Formula & Symmetry & Case & Functional & Remark & Result & observed \\
\hline
NbFeB & P-62m & - & DFT (PBE) & - & volume 11 Å³ per atom & volume 11.22 Å³/atom (diffraction) \\
ordered In0.25Ga0.25Al0.5N & No. 156 & [1-100] axis strained by +1%, remaining dimensions unchanged & HSE06@PBE & - & theoretical band gap 2.4 eV & - \\
Ag2HBr & P4/nmm & - & PET-MAD-S 1.6 (machine-learned potential) & doubtful: it relaxed to a cell whose proportions differ from the given one's by over 8% & lowest optical phonon at the zone centre (negative if imaginary) -430.7 cm⁻¹ & - \\
MnCoPd$_2$ & Pmmm & (100) plane strained biaxially by -1.2% & DFT (PBEsol) & - & net magnetic moment 1.6 μB per atom & - \\
Al5NP4 & Imm2 & -0.8% uniaxial strain along [010] & DFT (PBE) & - & mean electron effective mass 0.45 electron masses & - \\
Si3Ge7 & Cm & - & GFN1-xTB (tight binding) & - & bulk modulus 74 GPa & - \\
CaPbHfTiO6 & Pm & at 3 GPa & hybrid DFT (HSE06) & doubtful: the cells may differ in a second way, such as a distortion that only some of them made, so their differences needn't come from the stated change & theoretical smallest direct gap 4.470 eV & - \\
Nb2WTiO8 & Pm & +0.8% biaxial strain in the (001) plane & DFT (r2SCAN) & - & lattice constant a 4.888 Å; lattice constant b 2.907 Å; lattice constant c 9.611 Å; density 6.633 g/cm³; mean distance to the nearest neighbour 1.984 Å; shortest distance from Ti to its first shell of neighbours 1.944 Å & - \\
molybdenum trioxide & - & 2D form, -1% in-plane uniaxial strain perpendicular to the shortest lattice vector & DFT (PBE) & - & ionization potential 8.4 eV & - \\
NbNiSi & P4222 & - & DFT (LDA) & doubtful: it includes the strain energy of another functional's geometry & energy relative to the F-43m order 315.8 meV/atom & - \\
SnGe$_2$O$_6$ & C222 & - & PBE+D3 & - & theoretical smallest direct gap 2.387 eV & - \\
Sc$_2$InAl$_3$N$_6$ & C2/m & - & DFT (PBE) & - & formation energy -1.0 eV per atom & - \\
TeSe11 & C2 & +2.4% biaxial strain in the (001) plane & PBE+D3(BJ) & - & longest distance from Se to its first shell of neighbours 2.620 Å; strain normal to the (001) plane -1.335 % & - \\
Ga$_5$PAs$_2$Sb$_2$ & R3m & - & DFT (PBE) & - & formation energy -0.2 eV per atom & - \\
Ti2GaAl & P4/mmm & - & MACE-MPA-0 (machine-learned potential) & - & volume 16 Å³ per atom & - \\
NbWS$_4$ & P-6m2 & (0001) plane strained biaxially by -0.8% & rev-vdW-DF2 & - & strain normal to the (0001) plane 0.236 % & - \\
InGa$_3$B$_4$O$_{12}$ & R32 & (0001) biaxial strain, ε$_∥$ = -2.4%, ε$_⊥$ = 0 & DFT (PBE) & doubtful & energy relative to the unstrained cell 20.02 meV/atom & - \\
VSiC$_2$ & P3m1 & - & DFT (PBE) & - & lowest optical phonon at the zone centre (negative if imaginary) 129.8 cm⁻¹ & - \\
Sn$_2$HfZrO$_6$ & P4/mmm & - & RPBE & - & theoretical smallest direct gap 1.768 eV & - \\
Cr$_2$Se$_3$O$_9$ & P6$_3$/m & - & PBE+U & - & lattice constant a 8.097 Å; lattice constant c 7.478 Å & - \\
Si$_3$C$_2$Ge & P3m1 & - & MACE-MPA-0 (machine-learned potential) & without LO-TO splitting & highest zone-center phonon frequency 835 cm⁻¹ & - \\
GeSc$_2$Sb$_2$Te$_7$ & P3m1 & - & rev-vdW-DF2 & doubtful & mean electron effective mass 1.98 electron masses & - \\
W$_2$S$_3$Se & - & 2D form & AM05 & doubtful & electron affinity 3.6 eV & - \\
ErCr4Tl8 & I4/mmm & - & DFT (PBE) & - & lattice constant a 10.28 Å; lattice constant c 5.907 Å & - \\
cubic perovskite CaSnO3 & Pm-3m & - & DFT (PBE) & - & volume 13 Å³ per atom & volume 12.28 Å³/atom (diffraction) \\
Na$_3$BN$_2$ & P2$_1$/c & (100) plane strained biaxially by -0.8% & DFT (r2SCAN) & - & longest distance from N to its first shell of neighbours 1.347 Å & - \\
Pt$_3$TeS$_2$Se$_3$ & - & 2D form & DFT (PBEsol) & - & lattice constant a 6.375 Å; mean distance to the nearest neighbour 2.456 Å; height between the outermost atoms 2.795 Å; shortest distance from S to its first shell of neighbours 2.396 Å; longest distance from S to its first shell of neighbours 2.396 Å & - \\
PbCaHf$_2$O$_6$ & P4/mmm & - & DFT (r2SCAN) & - & mean electron effective mass 0.63 electron masses & - \\
tetragonal hafnium oxide & - & (001) plane strained biaxially by -0.8% & DFT (PBEsol) & - & lattice constant a 3.524 Å; lattice constant c 5.149 Å; density 10.93 g/cm³; mean distance to the nearest neighbour 2.049 Å; shortest distance from Hf to its first shell of neighbours 2.049 Å; longest distance from Hf to its first shell of neighbours 2.049 Å & unstrained HfO2 (tetragonal, P42/nmc): density 10.1 g/cm³ \\
ZrTi$_3$Si$_2$Ge$_2$ & Pm & - & DFT (r2SCAN) & - & shortest distance from Zr to its first shell of neighbours 2.651 Å; longest distance from Zr to its first shell of neighbours 2.984 Å & - \\
YInGa$_2$O$_6$ & R3 & - & SevenNet-l3i5 (machine-learned potential) & without LO-TO splitting & highest zone-center phonon frequency 606 cm⁻¹ & - \\
W$_3$MoSe$_8$ & Imm2 & (010) plane strained biaxially by -1.5% & PBE+D3(BJ) & - & volume 19 Å³ per atom & - \\